First-principles data

MACE-MPA-0 (machine-learned potential) predicts that Sn<sub>2</sub>PbZnO<sub>6</sub> in No. 146 has a Hill shear modulus of 59.72 GPa, an aggregate Young's modulus Y (VRH) of 157.0 GPa, a single-crystal elastic constant C11 of 239.9 GPa, a single-crystal elastic constant C12 of 114.1 GPa, a single-crystal elastic constant C13 of 90.45 GPa and a single-crystal elastic constant C33 of 209.7 GPa. BLYP predicts that LiTiPb2O6 in R3 (+3% uniaxial strain along [1-100], other dimensions held) has a near-Fermi-level density of states (DOS, window half-width ≈ 0.2 eV) of 0.294 states/eV per atom. r2SCAN+SOC gives Co<sub>4</sub>WTi<sub>5</sub> in No. 123 (at 4 GPa) a near-Fermi-level density of states (DOS, window half-width ≈ 0.2 eV) of 0.969 states/eV per atom. HISS predicts that ordered TiFeRhGa<sub>0.5</sub>Al<sub>0.5</sub> in No. 115 has a calculated band-gap energy of 1.6 eV. rev-vdW-DF2 predicts that Hg<sub>2</sub>PbS<sub>2</sub>Se in No. 5 (on the lattice of CdHg2S2Se) (remark: doubtful) has a conduction-band effective mass of 0.28 m₀. PBEsol+D3(BJ)+U predicts that a freestanding sheet of ordered NaBr<sub>0.5</sub>I<sub>0.5</sub> (on the lattice of Ag2BrI) (remark: doubtful) has an E<sub>vac</sub> − E<sub>CBM</sub> of 2.9 eV. PET-MAD-S 1.6 (machine-learned potential) predicts that Pt<sub>5</sub>RhMg<sub>6</sub> in No. 65 (-4.5% uniaxial strain along [010]) has an atomic volume of 15 Å³ per atom. vdW-DF-C09 gives NiCo<sub>3</sub>Rh<sub>8</sub>Mo<sub>4</sub> in No. 8 (remark: doubtful: the run may have ended in a false, metastable or unconverged electronic or spin state) a spin polarization around the Fermi energy of -0.70 % and a largest single-site spin moment (m<sub>max</sub>) of 0.184 μ_B. PET-OMat-S (machine-learned potential) predicts that VTaGe in No. 74 (remark: without LO-TO splitting) has an ω<sub>max</sub>(Γ) of 403 1/cm. r2SCAN-L predicts that PtHg4Cu3 in Pmmm has a near-Fermi-level density of states (DOS, window half-width ≈ 0.2 eV) of 0.294 states/eV per atom. HSE06 gives TiBa<sub>2</sub>GeO<sub>6</sub> in No. 123 (on the lattice of Ba2ZrGeO6) a calculated lowest direct band-gap energy E<sub>dir</sub> of 3.366 eV and a 50th-percentile optical transition energy of 9.130 eV. MACE-MPA-0 (machine-learned potential) predicts that HfSc<sub>3</sub>N<sub>4</sub> in No. 65 (-1% uniaxial strain along [001]) has an atomic volume of 11 Å³ per atom. r2SCAN predicts that PtYb in No. 221 (remark: doubtful) has an average Fermi velocity of 0.369 10⁵ m/s. HSE06 predicts that CoW<sub>2</sub>Ta<sub>2</sub> in No. 139 (on the lattice of Ta2W2Ru) has a calculated band-gap energy of 0.0 eV. PBEsol predicts that MnCo<sub>3</sub>Fe<sub>4</sub> in No. 139 has a total magnetic moment per atom of 2.1 Bohr magnetons per atom. PBEsol predicts that Mn<sub>3</sub>Zn<sub>3</sub>Se<sub>2</sub>Te<sub>4</sub> in No. 156 has a total magnetic moment per atom of 1.2 Bohr magnetons per atom. r2SCAN predicts that CsNbCl6 in F-43m (remark: doubtful) has a hole eff. mass (directional harmonic avg.) of 2.377 m₀. PBEsol gives Pt<sub>2</sub>Co<sub>4</sub>Fe<sub>2</sub>Mn in No. 156 (+2% biaxial strain in the (0001) plane) a relative change in the (0001) interplanar spacing of -1.344 %. r2SCAN gives Sc2SiSe in Cmcm a unit-cell edge length a of 3.885 Å, a lattice parameter b of 21.07 Å, a c-axis lattice parameter of 3.761 Å, a density of 4.249 g/cm^3 and an average nearest-neighbor distance ⟨d<sub>NN</sub>⟩ of 2.668 Å. PBEsol predicts that Ag<sub>3</sub>TeSe<sub>4</sub> in No. 74 has a near-Fermi-level density of states (DOS, window half-width ≈ 0.4 eV) of 0.431 states/eV per atom and a ΔE relative to the C2/m ordered structure (42% unlike pairs) of -7.960 meV atom⁻¹. r2SCAN+D3(BJ) predicts that Ge<sub>3</sub>SSe<sub>3</sub>Te<sub>2</sub> in No. 156 has a near-Fermi-level density of states (DOS, window half-width ≈ 0.2 eV) of 0.425 states/eV per atom. PBEsol+DMFT gives β-MoSi<sub>2</sub> a largest screened d-shell local moment in the paramagnetic phase of 0.033 μ_B and a max. instantaneous d moment of 1.674 μ_B. LDA gives Mn<sub>2</sub>YC<sub>2</sub> in No. 139 (spins ferromagnetic) a near-Fermi-level density of states (DOS, window half-width ≈ 0.4 eV) of 0.862 states/eV per atom and a largest single-site spin moment (m<sub>max</sub>) of 0.002 μ_B. r2SCAN predicts that Pt<sub>12</sub>Ni<sub>3</sub>CuNb<sub>8</sub> in No. 166 has an E<sub>form</sub> of -0.4 eV atom⁻¹. r2SCAN gives NbTaO<sub>5</sub> in No. 6 (+2.4% biaxial strain in the (001) plane) a maximum first-shell Ta–neighbour separation r<sub>max</sub> of 2.140 Å and a relative change in the (001) interplanar spacing of -1.453 %. PBEsol predicts that Ag2ZnCl4 in Aem2 has an E<sub>form</sub> of -0.7 eV atom⁻¹. vdW-DF predicts that SnSiO<sub>3</sub> in No. 63 (remark: doubtful: it relaxed to a cell whose proportions differ from the given one's by over 8%) has an E<sub>form</sub> of -1.9 eV atom⁻¹. Experiment gives Fe2TiSi (full Heusler L2_1, Fm-3m) a band gap of 0.4 eV (film, 300 K, optical absorption). PBEsol+SOC predicts that L21 Fe<sub>2</sub>TiSi has a calculated lowest direct band-gap energy E<sub>dir</sub> of 0.364 eV. SOGGA11 gives Pt<sub>2</sub>Co<sub>3</sub> in No. 164 (-0.75% biaxial strain in the (0001) plane) a total magnetic moment per atom of 1.1 Bohr magnetons per atom. r2SCAN predicts that K2Ag2TiS4 in C2 has a near-Fermi-level density of states (DOS, window half-width ≈ 0.4 eV) of 0.182 states/eV per atom, a spin polarization around the Fermi energy of 37.90 %, a largest single-site spin moment (m<sub>max</sub>) of 0.211 μ_B and a ΔE relative to the C222 ordered structure (100% unlike pairs) of 112.6 meV atom⁻¹. r2SCAN predicts that VNb<sub>3</sub>As<sub>4</sub>Te<sub>4</sub> in No. 5 (at 6 GPa) has a near-Fermi-level density of states (DOS, window half-width ≈ 0.4 eV) of 0.486 states/eV per atom, a spin polarization around the Fermi energy of 28.81 % and a largest single-site spin moment (m<sub>max</sub>) of 1.890 μ_B. r2SCAN predicts that Ti4RuAu in P4/mmm has a density of 8.405 g/cm^3, an average nearest-neighbor distance ⟨d<sub>NN</sub>⟩ of 2.736 Å, a unit-cell edge length a of 3.039 Å, a c-axis lattice parameter of 10.47 Å and a first-shell ⟨d⟩ at the Ti site of 2.876 Å.